Computed values

At the GFN1-xTB (tight binding) level, Ti4AlN3 MAX phase (+1.2% equibiaxial strain in (0001)) shows a V/N of 10.4 A^3/atom. In the lab, unstrained Ti4AlN3 (P63/mmc) shows a volume of 11.33 Å³/atom (diffraction).

At the SevenNet-0 (machine-learned potential) level, In3NAsSb [Cm] shows a V/N of 26.5 A^3/atom.

According to r2SCAN, Ti2Sn [P63/mmc] (+1.5% uniaxial strain along [11-20]) has a V/N of 18.3 A^3/atom. In experiments on unstrained Ti2Sn (P63/mmc), the volume is 17.81 Å³/atom (diffraction).

At the PBEsol level, TaWRhNi5 [Amm2] shows a V/N of 12.1 A^3/atom.

At the r2SCAN level, wurtzite ZnO shows a V/N of 11.9 A^3/atom. When it is measured, the volume is 11.80 Å³/atom (diffraction).

According to PET-OMat-S (machine-learned potential), La2InO2 [I4/mmm] has a V/N of 24.3 A^3/atom.

At the MACE-MPA-0 (machine-learned potential) level, PdCu2Te6 [P-31m] (+1% equibiaxial strain in (0001)) shows a V/N of 24.5 A^3/atom.

According to r2SCAN+rVV10, In4SeS2 [R-3m] has a V/N of 24.1 A^3/atom.

According to HSE06, wurtzite-stannite Cu2HgGeS4 has a V/N of 20.2 A^3/atom. Experimentally, Cu2HgGeS4 (I-42m) has a volume of 19.84 Å³/atom (diffraction).

According to HSE06, MnAlSi [Pnma] has a V/N of 11.7 A^3/atom.

At the HSEsol level, Zr3AlSe [Cmcm] shows a V/N of 20.8 A^3/atom.

At the EAM (force field) level, Ti3Cu4 [I4/mmm] shows a V/N of 14.4 A^3/atom. Experimentally, Ti3Cu4 (I4/mmm) has a volume of 13.86 Å³/atom (diffraction).